Calculated properties

Formula & Symmetry & measured & Method & Remark & Result \\
\hline
monoclinic C$_{10}$H$_{16}$AgF$_{6}$N$_{4}$P & No. 15 & - & r2SCAN+rVV10 & - & formation energy -0.60 eV/atom \\
cubic Al$_{12}$NiSc$_{4}$ & No. 229 & - & r²SCAN & - & formation energy -0.49 eV/atom \\
rhombohedral Ag$_{6}$Cl$_{12}$Ti & No. 148 & - & r2SCAN+rVV10 & - & electrons per atom (filled shells, Ag 4d) 9.7; band centre from the Fermi level (filled shells, Ag 4d) -2.67 eV; electrons per atom (filled shells, Ti 3d) 2.4; electrons per atom (filled shells, Cl 3p) 5.5; band centre from the Fermi level (filled shells, Cl 3p) -3.06 eV \\
rhombohedral Cu$_{4}$MgSc$_{2}$Y & No. 166 & - & r²SCAN & - & field gradient Vzz (Y) -5.09 ×10²¹ V/m²; field gradient's asymmetry (Y) 0.00; field gradient Vzz (Sc) 2.49 ×10²¹ V/m²; field gradient's asymmetry (Sc) 0.00; quadrupole coupling size (Sc) 13.2 MHz; highest NQR line (Sc) 2.83 MHz \\
O$_{4}$PbW-III & No. 14 & O4PbW (I41/a): volume = 14.87 Å³/atom (1 K, diffraction) & r²SCAN & - & volume 14.1 Å³/atom \\
tetragonal Au$_{2}$CuPd & No. 123 & - & r²SCAN & - & quadrupole coupling size (Cu) 3.98 MHz; highest NQR line (Cu) 1.99 MHz \\
orthorhombic AlBaRh & No. 62 & - & r²SCAN & - & formation energy -0.51 eV/atom \\
orthorhombic AgCaCl$_{5}$K$_{2}$ & No. 36 & - & r2SCAN+rVV10 & - & formation energy -2.11 eV/atom \\
cubic GaNiRuZn & No. 216 & - & r²SCAN & - & shear modulus 84.5 GPa; Young's modulus 222 GPa; Poisson ratio 0.31; density 9.71 g/cm³; hydrostatic bulk modulus 197 GPa; universal anisotropy index 0.56 \\
rhombohedral CuLaPd$_{4}$Sn$_{2}$ & No. 166 & - & r²SCAN & - & states at the Fermi level 0.53 per eV per atom \\
orthorhombic CuNb$_{2}$Si$_{2}$ & No. 71 & - & r²SCAN & - & nearest neighbours (Cu–Si) 2.31 Å; nearest neighbours (Nb–Si) 2.67 Å \\
cubic Au$_{3}$Cu$_{4}$O$_{12}$Sr & No. 204 & - & r²SCAN & - & formation energy -0.71 eV/atom \\
triclinic Ag$_{2}$S$_{3}$SeSiSr & No. 1 & - & r2SCAN shifted to the HSE06 gap & - & refractive index at long wavelengths 2.42; electronic permittivity 5.86; refractive index at 589 nm 2.57; birefringence at long wavelengths 0.163; birefringence at 589 nm 0.198; onset of direct absorption at 1 per μm 2.87 eV \\
CsLu2F8 & Cmmm & - & HSE & - & calculated least direct gap 3.57 eV \\
orthorhombic Al$_{5}$Mg$_{5}$Sr$_{2}$ & No. 47 & - & r²SCAN & - & volume 23.5 Å³/atom \\
Au12In5Ga2 & C2/m & - & r²SCAN & - & states at the Fermi level per eV per atom of its element (Au 5d) 0.068; states at the Fermi level per eV per atom of its element (In 5s) 0.086; states at the Fermi level per eV per atom of its element (In 5p) 0.31; states at the Fermi level per eV per atom of its element (Ga 4s) 0.091; states at the Fermi level per eV per atom of its element (Ga 4p) 0.33 \\
monoclinic Ag$_{3}$C$_{2}$O$_{8}$ & No. 14 & - & r2SCAN shifted to the HSE06 gap & - & calculated onset above band gap 0.29 eV; onset of direct absorption at 10 per μm 1.23 eV; direct absorption at 589 nm 2.8 per μm; efficiency of an ideal solar cell 0.5 μm thick by direct absorption 22.7 % \\
Er(NO$_{3}$)$_{3}$ & P2$_{1}$/c & - & HSE & 4f levels left out & calculated band gap 5.35 eV \\
Pb3MnBr6Cl2 & C2/m & - & r2SCAN+U+rVV10 & - & mean Bader charge (Pb) 1.26 e; mean Bader charge (Mn) 1.36 e; mean Bader charge (Br) -0.63 e; mean Bader charge (Cl) -0.68 e \\
hexagonal Al$_{3}$CoHf$_{2}$ & No. 194 & - & r²SCAN & - & resistivity times mean free path along worst axis 30.1 ×10⁻¹⁶ Ω m²; spin polarisation of current 30 % \\
Hf2ZrFeIr2Al3 & Cm & - & r²SCAN & - & mean Bader basin volume (Hf) 13.5 Å³; mean Bader basin volume (Zr) 13.5 Å³; mean Bader basin volume (Fe) 24.8 Å³; mean Bader basin volume (Ir) 28.3 Å³; mean Bader basin volume (Al) 9.5 Å³ \\
orthorhombic AgLaPt & No. 62 & - & r²SCAN & - & bulk modulus 93 GPa \\
cubic Cl$_{6}$K$_{2}$S & No. 225 & - & r2SCAN+rVV10 & - & electrons per atom (filled shells, K 3p) 6.0; band centre from the valence band top (filled shells, K 3p) -11.90 eV; electrons per atom (filled shells, S 3p) 3.2; electrons per atom (filled shells, Cl 3p) 5.4; band centre from the valence band top (filled shells, Cl 3p) -1.84 eV \\
monoclinic C$_{4}$H$_{6}$CuN$_{8}$ & No. 14 & - & r2SCAN+rVV10 & - & shear modulus 7.7 GPa; Young's modulus 20.2 GPa; Poisson ratio 0.31; density 1.86 g/cm³; hydrostatic bulk modulus 13.5 GPa; universal anisotropy index 5.1 \\